Computed values

Calculations on monoclinic AgCo3Cu4 in P2/m, no. 10 with PBEsol yield an electronic density of states near the Fermi level (within about 0.2 eV) of 0.901 states/eV per atom, a spin polarization near the Fermi level of -62.54 % and a maximum local spin moment of 1.622 μB. With HSE06, we obtain for monoclinic NbO6Sr2Ti in C2/m, no. 12 a computed energy band gap of 0.00 eV. With HSE06, we obtain for monoclinic AlHgInSe2Te2 in C2, no. 5 a V/N of 31.1 Å^3/atom. Calculations on Hg7Al in Fm-3m with PBEsol+D3(BJ)-ATM yield a computed energy band gap of 0.00 eV. With rVV10, we obtain for monoclinic C7H8N2O2 in Cc, no. 9 a ΔEf of -0.20 eV per atom. With MS-PBEl, we obtain for cubic PtSSb in P213, no. 198 (under 4 GPa pressure) a V/N of 19.3 Å^3/atom. With r2SCAN, we obtain for orthorhombic F2TeTh in Pmmn, no. 59 a modulus of rigidity (Hill average) of 41.63 GPa, an isotropic Young's modulus in the Voigt–Reuss–Hill (VRH) scheme of 109.6 GPa, a Poisson's ratio from the Hill-averaged bulk and shear moduli of 0.317, a longitudinal wave speed cL in a polycrystal of 4.281 km s⁻¹ and a transverse elastic wave velocity in the polycrystal of 2.217 km s⁻¹. With LAK, we obtain for antifluorite dimagnesium germanide in Fm-3m, no. 225 a computed energy band gap of 0.70 eV. Experiment gives it a band gap of 0.55 eV (polycrystal, thermal gap, extrapolated to 0 K). With r2SCAN+rVV10, we obtain for VMo2PtSe8 in P2/m a net spin moment of 0.11 μ_B/atom. Calculations on monoclinic AgAlCu2 in Pm, no. 6 (+2.4% uniaxial strain parallel to [010]) with rSCAN yield an electronic density of states near the Fermi level (within about 0.2 eV) of 0.261 states/eV per atom. Calculations on monoclinic germanium disulphide (GeS2) in P21/c, no. 14 (lattice parameters set to SiS2 values) with LDA yield a harmonic mean of the directional hole effective masses of 1.245 m₀. Calculations on triclinic Ni4Pt7 in P-1, no. 2 with TM yield a net spin moment of 0.51 μ_B/atom. With BEEF-vdW, we obtain for orthorhombic Cd2MgSSe2 in Imm2, no. 44 a V/N of 27.9 Å^3/atom. With r2SCAN, we obtain for cubic perovskite caesium lead bromide a V/N of 42.0 Å^3/atom. As measured, it has a volume of 40.45 Å³/atom (diffraction). Calculations on rhombohedral Sn2Te6Ti in R-3, no. 148 with rev-vdW-DF2 yield an electronic density of states near the Fermi level (within about 0.2 eV) of 0.738 states/eV per atom. Calculations on triclinic H16O4P2Si6 in P-1, no. 2 with SevenNet-0+D3(BJ) (machine-learned potential) (remark: doubtful: it relaxed to a cell whose proportions differ from the given one's by over 8%) yield a ΔEf of -0.53 eV per atom. Calculations on triclinic As3CdIn2PSn in P1, no. 1 with PET-OMAD-S (machine-learned potential) yield a transverse elastic wave velocity in the polycrystal of 2.180 km s⁻¹ and a ΘD (elastic) of 240.4 K. Calculations on rhombohedral AgBr6MnSnTl in R3, no. 146 with DSH yield an absorption edge at α = 10 μm⁻¹ of 4.654 eV, an optical reflectance for 589 nm light of 12.52 %, a real refractive index (589 nm) of 2.095, an imaginary part of the refractive index at 589 nm of 0.000, a real refractive index (193 nm) of 2.272 and an imaginary part of the refractive index at 193 nm of 1.055. Calculations on orthorhombic Au4Br8CdHg in Amm2, no. 38 with PBEsol (remark: doubtful: it relaxed to a cell whose proportions differ from the given one's by over 8%) yield a real refractive index (193 nm) of 1.731, an imaginary part of the refractive index at 193 nm of 1.211 and a zero-frequency electronic refractive index (directional average) of 2.264. With AM05, we obtain for rhombohedral dichromium tritelluride (Cr2Te3) in R-3, no. 148 (lattice parameters set to Ti2Te3 values) an electronic density of states near the Fermi level (within about 0.2 eV) of 0.314 states/eV per atom, a spin polarization near the Fermi level of 79.47 % and a maximum local spin moment of 3.375 μB. Experiment gives Cr2Te3 (P-31c) an ordered moment of 2.78 μB (for Cr, the largest of three Cr sites, by neutron scattering, on a single crystal). With PBEsol, we obtain for orthorhombic Co3PdPt2 in Amm2, no. 38 (lattice parameters set to Co3PdNi2 values) an electronic density of states near the Fermi level (within about 0.2 eV) of 0.833 states/eV per atom, a spin polarization near the Fermi level of -50.37 % and a maximum local spin moment of 1.813 μB. With PBEsol, we obtain for orthorhombic LaRhSi2 in Cmcm, no. 63 a computed energy band gap of 0.00 eV. In experiments on it, the band gap is 0 eV (oC16 (CeNiSi2 type), a metal, no gap). Calculations on rhombohedral Al3NiTi2 in R-3m, no. 166 with WC yield an electronic density of states near the Fermi level (within about 0.2 eV) of 1.072 states/eV per atom. Calculations on Hf2NiAl3 in R-3m with r2SCAN yield a V/N of 16.1 Å^3/atom. With PBEsol, we obtain for LuMnRh2 in Pmmm a mass per unit volume of 11.42 g/cm3, a mean nearest-neighbour distance of 2.741 Å, an a-axis length of 3.334 Å, a unit-cell edge length b of 4.352 Å, a cell length c of 4.368 Å and an average of the 12 shortest interatomic distances from the Lu site of 2.857 Å. Calculations on monoclinic Au7Ga2In2 in C2/m, no. 12 with optB88-vdW (remark: doubtful: it includes the strain energy of another functional's geometry) yield a ΔEf of -0.13 eV per atom. With HSE06, we obtain for cubic Ba4Bi3LiO12 in Im-3m, no. 229 (-1% uniaxial strain parallel to [111]) an a-axis length of 8.468 Å, a mass per unit volume of 7.522 g/cm3, a mean nearest-neighbour distance of 2.242 Å, a minimum distance from Ba to its nearest neighbors of 2.968 Å, a distance from barium to the furthest atom in its first coordination sphere of 3.012 Å and an average lateral strain of 0.252 %. With MACE-MPA-0 (machine-learned potential), we obtain for hexagonal FeRh3 in P63/mmc, no. 194 (remark: not the ground state) a ΔEf of -0.04 eV per atom. Calculations on trigonal HfPtS3Te in P3m1, no. 156 with r2SCAN+rVV10 yield an absorption edge at α = 10 μm⁻¹ of 1.448 eV, an optical reflectance for 589 nm light of 37.97 %, a real refractive index (589 nm) of 3.558, an imaginary part of the refractive index at 589 nm of 1.472, a real refractive index (193 nm) of 2.295 and an imaginary part of the refractive index at 193 nm of 2.054. With PBEsol, we obtain for Ge7Si4C3 in R3m (+1.6% biaxial strain in the (0001) plane) an electronic density of states near the Fermi level (within about 0.4 eV) of 0.105 states/eV per atom, a ΔE vs. the undeformed cell of 4.999 meV atom⁻¹ and an average in-plane stress (tensile positive) of 2.939 GPa. Calculations on monoclinic CrMo5 in C2/m, no. 12 (-0.5% uniaxial strain parallel to [010]) with PBEsol yield a V/N of 14.6 Å^3/atom. Calculations on monoclinic C5H5BO4 in P21/c, no. 14 ((001)-plane biaxial strain: -2.4%) with HSE06+D3(BJ) yield a computed lowest direct band-gap energy E_dir of 3.683 eV and a harmonic mean of the directional hole effective masses of 2.358 m₀.